Calculations on trigonal Ba3SrTa2O9 (No. 164) (-2% biaxial strain in the (0001) plane) with PET-OMat-S (machine-learned potential) yield a volume of 15.8 Å³/atom. When unstrained Ba3SrTa2O9 (P63/mmc) is measured, the volume is 16.34 Å³/atom (diffraction).
With DFT-r2SCAN, we obtain for rhombohedral Ni2Co3 (No. 166) a lowest optical phonon at the zone centre (negative if imaginary) of 90.12 cm⁻¹.
With DFT-PBEsol, we obtain for AuSbSn (P4/nmm) a lowest optical phonon at the zone centre (negative if imaginary) of -42.68 cm⁻¹.
Calculations on Si7C (Amm2) with DFT-r2SCAN (remark: without LO-TO splitting) yield a top optical phonon of 628 cm-1.
Calculations on monoclinic ordered Zn0.5Hg0.5O (No. 15) (-3% biaxial strain in the (001) plane) with DFT-PBEsol (remark: doubtful) yield a mean electronic relative permittivity of 7.192 and a long-wavelength refractive index (mean over directions) of 2.682.
Calculations on rhombohedral LiAuH2 (No. 166) (-3% uniaxial strain along [0001]) with DFT-r2SCAN yield a lattice constant a of 3.232 Å, a lattice constant c of 13.87 Å, a density of 8.177 g/cm³, a mean distance to the nearest neighbour of 1.724 Å, a shortest distance from H to its first shell of neighbours of 1.637 Å and a longest distance from H to its first shell of neighbours of 1.637 Å.
Calculations on rhombohedral K2PbGeBr6 (No. 146) (at 3 GPa) with DFT-r2SCAN yield a lowest optical phonon at the zone centre (negative if imaginary) of 22.93 cm⁻¹, a mean electronic relative permittivity of 4.742 and a long-wavelength refractive index (mean over directions) of 2.178.
Calculations on hexagonal TaIrCo (No. 194) with optB88-vdW yield an energy of formation of -0.51 eV/atom.
Calculations on triclinic Si3GeN4O2 (No. 1) with r2SCAN+D3(BJ)-ATM yield a mean electronic relative permittivity of 3.520 and a long-wavelength refractive index (mean over directions) of 1.876.
With HSE06+D3(BJ), we obtain for monoclinic NbOCl2Br (No. 12) a theoretical smallest direct gap of 3.210 eV.
Calculations on tetragonal Ti4O5 (No. 87) with DFT-PBEsol yield a theoretical band gap of 0.00 eV.
With SCAN+rVV10, we obtain for tetragonal ordered BeSe0.5Te0.5 (No. 122) a hole mass (harmonic mean over directions) of 0.413 m_e.
Calculations on trigonal HfZrS2Te2 (No. 164) (+1.5% biaxial strain in the (0001) plane, other dimensions held) with DFT-r2SCAN yield a density of states within about 0.2 eV of the Fermi level of 0.271 states/eV per atom.
Calculations on tetragonal MgLa2Y (No. 99) with rMS-RPBEl yield a volume of 33.0 Å³/atom.
Calculations on monoclinic Ca2Hf3O8 (No. 12) (+0.75% shear strain between [100] and [010]) with DFT-PBEsol (remark: without LO-TO splitting) yield a top optical phonon of 648 cm-1.
With DFT-PBEsol, we obtain for tetragonal ordered Mg0.25Zn0.75O (No. 121) (+0.5% uniaxial strain along [100]) a volume of 11.8 Å³/atom.